First-principles data

Compound & Symmetry & Theory & Volume [A^3/atom] & experiment \\
\hline
Ce2TaReN6 & P21/c & r²SCAN & 12 & - \\
Ga$_2$N$_2$NbTi$_3$ & P3m1 & r²SCAN & 13 & - \\
SeZr$_2$ & P4/nmm & r²SCAN & 22 & SeZr2 (Pnnm): volume 19.98 Å³/atom (diffraction) \\
AsBiHf$_4$P$_2$ & P$\bar{6}$m2 & r²SCAN & 20 & - \\
AsCr$_2$Pd$_8$ & Immm & r²SCAN & 15 & - \\
BaCd$_2$O$_7$Ti$_2$ & Imm2 & r²SCAN & 14 & - \\
Ge$_2$Hg$_3$K$_2$Te$_8$ & C2 & r²SCAN+rVV10 & 36 & - \\
Ni$_2$Sr$_{13}$ & P$\bar{1}$ & r²SCAN & 49 & - \\
ordered Y$_3$SiTe$_{1.5}$S$_{0.5}$ & C2/m & r²SCAN+rVV10 & 26 & - \\
Ga$_3$N$_8$Sr$_8$ & C2/m & r²SCAN & 19 & - \\
F$_{12}$Ge$_5$ & P2$_1$/c & r²SCAN & 15 & volume 15.12 Å³/atom (diffraction) \\
AgBrSeTe & P2$_1$/c & r²SCAN+rVV10 & 29 & - \\
Li3Y3VS8 & R-3m & r²SCAN & 21 & - \\
Mg$_2$Pd$_9$Zr & P4/mmm & r²SCAN & 16 & - \\
Br$_4$NaTm & P2/m & r²SCAN+rVV10 & 31 & - \\
Mg$_4$Pd$_5$Sb$_4$ & R3m & r²SCAN & 20 & - \\
BaHf4Te8 & R-3m & r²SCAN+rVV10 & 35 & - \\
C$_{14}$H$_{14}$O$_6$ & P$\bar{1}$ & r²SCAN+rVV10 & 9 & - \\
H$_7$K$_3$Mg$_2$ & I4/mmm & r²SCAN & 14 & - \\
CuRuY$_2$ & Fm$\bar{3}$m & r²SCAN & 20 & - \\
CrMo$_4$W$_3$ & P4/mmm & r²SCAN & 15 & - \\
Fe2NiPt3 & Cmmm & r²SCAN & 14 & - \\
BC$_2$La$_2$ & I4/mmm & r²SCAN & 17 & - \\
Ba3OS2 & C2/c & r²SCAN+rVV10 & 30 & - \\